At the r2SCAN meta-GGA level, Hf3P (space group P42/n) (no spin) shows an E_form of -0.9 eV per atom.
At the r2SCAN meta-GGA level, cubic Fe7Ni (space group Im-3m) shows a magnetization M of 2.5 μ_B/atom.
At the r2SCAN meta-GGA level, hcp Ru (space group P63/mmc) shows a V/N of 13 Å^3/atom. Experiment gives it a volume of 13.55 Å³/atom (diffraction).
At the r2SCAN meta-GGA level, rhombohedral C5Hf8 (space group R-3m) shows an E_form of -0.9 eV per atom.
According to HSE06 hybrid DFT, tetragonal AlGaS4Sr (space group P4/nbm) has a calculated band gap Eg of 3.7 eV.
According to r2SCAN+rVV10, Na2AgP (space group Cmcm) has a calculated band gap Eg of 1.0 eV.
At the r2SCAN meta-GGA level, orthorhombic B4Ca2Rh5 (space group Fmmm) shows a bulk modulus K of 171 GPa.
At the r2SCAN meta-GGA level, orthorhombic Cu3O5Sr2 (space group Cmmm) shows a V/N of 13 Å^3/atom.
According to HSE06 hybrid DFT, tetragonal CdHg4Se4Te (space group I-4) has a magnetization M of 0.0 μ_B/atom.
According to r2SCAN meta-GGA, orthorhombic Ga2GeMgN4 (space group Pmn21) has a D_calc of 5.26 g/cm³, a formation energy ΔEcp relative to the most competing phases of 4 meV/atom and a cohesive energy (E_coh) of 4.49 eV per atom.
According to r2SCAN+rVV10, monoclinic BaOPbTe (space group C2/m) has a magnetization M of 0.0 μ_B/atom.
According to r2SCANh, triclinic Ge5O24Zn12Zr (space group P1) has a calculated band gap Eg of 3.8 eV.
According to r2SCAN meta-GGA, tetragonal CuOSTb (space group P4/nmm) has a shear modulus of 45 GPa and an elastic modulus of 117 GPa.
At the the study of a defect (r2SCAN, against HSE06's band edges) level, Ag_i in triclinic Al2Fe3Si3 (space group P-1) shows a formation energy of the defect with the Fermi level at mid-gap, under growth conditions that favour it of 4.05 eV and an interstitial formation energy at mid-gap (elemental reference) of 4.05 eV.
According to r2SCAN meta-GGA, the (100) face of orthorhombic CoVZr (space group Amm2) has a surface energy γ of 2.3 J/m^2.
According to r2SCAN meta-GGA, the (110) face of orthorhombic IrV has a work function Φ of 4.6 eV.
According to r2SCAN meta-GGA, the (021) face of orthorhombic Ag2Bi2Ca (space group Cmcm) has a surface energy γ of 0.6 J/m^2.
According to r2SCAN+U, triclinic O4SnV (space group P-1) has an E_form of -2.2 eV per atom.
According to r2SCAN meta-GGA, the (103) face of orthorhombic GeS2Sc3 (space group Immm) has a r2SCAN molecular adsorption energy of H2 of -0.22 eV.
At the r2SCAN, against HSE06's band edges level, As_Se in monoclinic Cu2MgSSe3Si (space group Cm) shows a depth of the deepest CTL from the closest band edge of 0.73 eV and a dopant acceptor level above the VBM of 0.73 eV.
At the PBE0 level, monoclinic Ge7O32OsZr8 (space group C2) (remark: the magnetic order is undecided) shows a largest atomic magnetic moment of 0.91 μ_B and a μ_0M_s of 0.05 T.
At the r2SCANh level, BiCu4Al3(SO4)8 (space group C2/m) shows a calculated band-gap energy (incl. SOC) of 2.65 eV, a D_calc of 3.44 g/cm³ and a formation energy ΔEcp relative to the most competing phases of 73 meV/atom.
At the r2SCAN meta-GGA level, trigonal Au4Ga3Sb3 (space group P3m1) shows an E_form of -0.1 eV per atom.
According to HSEsol, monoclinic Al24CrO48Y7 (space group C2) has a calculated band gap Eg of 4.8 eV.